Simulation summary

Q: What does r²SCAN give for AlRuNi2C (P4/mmm)?
A: The volume is 11.2 Å³ per atom.

Task: estimate the rVV10 result for orthorhombic CH₂ClI (Pna2₁) (+1% isotropic strain within the (001) plane).
Answer: volume 19.4 Å³ per atom
As measured, unstrained CH2ClI (Pna21) has a volume of 20.71 Å³/atom (180 K, diffraction).

Q: What does r²SCAN give for cubic Cr₃Ni intermetallic (Pm-3n)?
A: The volume is 11.0 Å³ per atom.

Task: estimate the r2SCAN-L result for cubic Laves phase TiCr₂ (at 16 gigapascals).
Answer: volume 12.3 Å³ per atom
In the lab, TiCr2 (P63/mmc) at ambient pressure shows a volume of 14.05 Å³/atom (diffraction).

Q: What does GGA-PBEsol give for tetragonal Fe₂NiPd intermetallic (P4/mmm)?
A: The volume is 12.0 Å³ per atom.

Q: What does r²SCAN give for orthorhombic niobium boride (Nb₅B₆) (Cmmm) (+0.5% [010] uniaxial strain)?
A: The volume is 10.8 Å³ per atom.

Q: What does PBEsol+D3 give for In5GaP5As (P3m1)?
A: The volume is 24.5 Å³ per atom.

Q: What does OFR2 give for hexagonal BaGe₂ (barium digermanide) (P6/mmm)?
A: The volume is 27.4 Å³ per atom.
When BaGe2 (I41/amd) is measured, the volume is 27.93 Å³/atom (diffraction).

Task: estimate the rVV10 result for monoclinic In₂PbCl₂Br₂ (C2/m).
Answer: volume 33.5 Å³ per atom

Task: estimate the PET-OMat-S (machine-learned potential) result for cubic magnesium cobalt vanadium oxide (MgCo₃V₄O₁₂) (Im-3).
Answer: volume 10.1 Å³ per atom

Q: What does rev-vdW-DF2 give for orthorhombic AgNCO (Cmcm) (at 6 gigapascals)?
A: The volume is 12.5 Å³ per atom.

Q: What does GGA-PBEsol give for tetragonal tantalum vanadium nitride (TaVN) (P4/nmm)?
A: The volume is 11.4 Å³ per atom.

Task: estimate the r²SCAN result for orthorhombic CV₂ (Pbcn) (at 5 gigapascals).
Answer: volume 10.6 Å³ per atom
When CV2 (Pbcn) at ambient pressure is measured, the volume is 10.99 Å³/atom (diffraction).

Q: What does GGA-PBEsol give for monoclinic Au₂CuSn₄ intermetallic (C2/m)?
A: The volume is 22.0 Å³ per atom.

Task: estimate the r²SCAN result for rhombohedral CuInSi₂O₆ (R3).
Answer: volume 9.8 Å³ per atom

Task: estimate the PET-OMat-S (machine-learned potential) result for hexagonal TiCu₂Al intermetallic (P6₃/mmc) (+0.75% isotropic strain within the (0001) plane).
Answer: volume 14.3 Å³ per atom
Experimentally, unstrained TiCu2Al (Fm-3m) has a volume of 13.66 Å³/atom (diffraction).

Q: What does HSE12 give for monoclinic Pb₅Ge₆C (Pm)?
A: The volume is 25.1 Å³ per atom.

Q: What does r²SCAN give for tetragonal Cs₂NbBr₄I₂ (I4/mmm)?
A: The volume is 38.6 Å³ per atom.

Q: What does HSEsol give for rhombohedral platinum selenide (Pt₃Se₂) (R32)?
A: The volume is 18.1 Å³ per atom.

Task: estimate the GGA-PBEsol result for tetragonal Ti₂ZnGa intermetallic (P4/mmm) (+3.6% isotropic strain within the (001) plane).
Answer: volume 15.3 Å³ per atom

Q: What does PET-OMat-S (machine-learned potential) give for Sc4Fe (I4/m) (+3% uniaxial strain along [001])?
A: The volume is 21.3 Å³ per atom.

Q: What does GGA-PBEsol give for Sc8AsP3S4 (R-3m)?
A: The volume is 17.8 Å³ per atom.

Task: estimate the vdW-DF2 result for Hf2TaZrS8 (P3m1).
Answer: volume 23.8 Å³ per atom

Task: estimate the HSE06+D3 result for S (C2/c) (at 8 GPa).
Answer: volume 19.2 Å³ per atom
Experimentally, S (Fddd) at ambient pressure has a volume of 25.76 Å³/atom (298 K, diffraction).

Task: estimate the DFT-LDA result for 3R-CaGe2 (R-3m).
Answer: volume 22.8 Å³ per atom

Q: What does r²SCAN give for monoclinic Ca₅MgTe₅S (Cm) (+0.75% isotropic strain within the (100) plane)?
A: The volume is 30.4 Å³ per atom.

Task: estimate the GGA-PBEsol result for rhombohedral scandium manganese zinc nitride (Sc₆MnZnN₂) (R32).
Answer: volume 16.4 Å³ per atom

Q: What does GGA-PBEsol give for monoclinic FeVO₄ (iron vanadate) (C2/m) (remark: not the ground state; doubtful)?
A: The volume is 11.1 Å³ per atom.
In the lab, FeVO4 (Cmcm) shows a volume of 11.86 Å³/atom (diffraction).

Task: estimate the GGA-PBEsol result for W2Mo2CrC5 (Amm2) (-1.5% biaxial strain in the (001) plane).
Answer: volume 9.6 Å³ per atom

Q: What does r²SCAN give for triclinic copper silver aluminum telluride (CuAgAl₂Te₄) (P1) (+2% isotropic strain within the (001) plane)?
A: The volume is 29.9 Å³ per atom.

Task: estimate the r²SCAN result for ZrMoSiC3 (P3m1).
Answer: volume 13.2 Å³ per atom

Q: What does PET-OMat-S (machine-learned potential) give for monoclinic TiWNiAl₅ intermetallic (P2) (-1.5% [010] uniaxial strain)?
A: The volume is 14.6 Å³ per atom.